Simulation summary

r2SCAN predicts that Cs4SnPb3Br12 (space group I4/m) has a direction-averaged hole mass mh (harmonic mean) of 0.205 m₀ and an enthalpy of mixing ΔH_mix from the P4/mbm end members CsPbBr3 and CsSnBr3 of 1.126 meV atom⁻¹. PBEsol gives Nb6CS7 (space group Pm) (far configuration) (remark: doubtful) a binding energy Eb of the defect pair (negative for attraction) of -0.315 eV. rev-vdW-DF2 predicts that Ge substituting for Ga in GaAgP2Se6 (space group P-31c) (substitution level 1/4) has a calculated widest gap in the density of states around EF of 0.251 eV and a calculated gap between the highest occupied and lowest unoccupied levels of 0.000 eV. In experiments on undoped GaAgP2Se6 (α, orthorhombic, Pbca), the band gap is 2.6 eV. WC gives GaAlCr12Ge2 (space group Fm-3) (remark: doubtful: it includes the strain energy of another functional's geometry) an enthalpy of mixing ΔH_mix from the Pm-3 end members Cr6GaGe and Cr6AlGe of -1.193 meV atom⁻¹. HSE06 predicts that Pb substituting for In in Ag4InBi (space group F-43m) (1 in 4) has a calculated gap between the highest occupied and lowest unoccupied levels of 0.000 eV. vdW-DF-cx gives a two-dimensional crystal of WSSe an EA of 4.03 eV. r2SCAN gives Ru2CoNi2Al5 (space group P4/mmm) a lattice parameter along the a axis of 2.947 Å and a cell length c of 14.22 Å. HSE06 gives the (010) face of InLa2Ge (space group Amm2) (13.9 Å thick) a calculated bandgap energy of 0.00 eV. PBEsol gives Ni9Nb3Ti2Zr (space group P1) an enthalpy of formation of -0.24 eV/atom. rMS-RPBEl gives a neutral Bi vacancy defect (site 2 of 2) in Bi2AgLiSe4 (space group P2/m) (32-atom cell, μi = μi(pure element)) (remark: doubtful: it includes the strain energy of another functional's geometry) an energy of formation of 2.11 eV. PBEsol gives AlPtU (space group P-62m) a lattice parameter along the a axis of 6.870 Å, a cell length c of 4.143 Å, a calculated density of 13.53 g/cm^3, a mean NN distance of 2.738 Å and a shortest interatomic distance of 2.637 Å. Experiment gives it a = 7.012, c = 4.127 Å. N12 gives the (010) surface of TlCdBr3 (space group Pnma) (6.1 Å film) an ionization potential (IP) of 6.51 eV.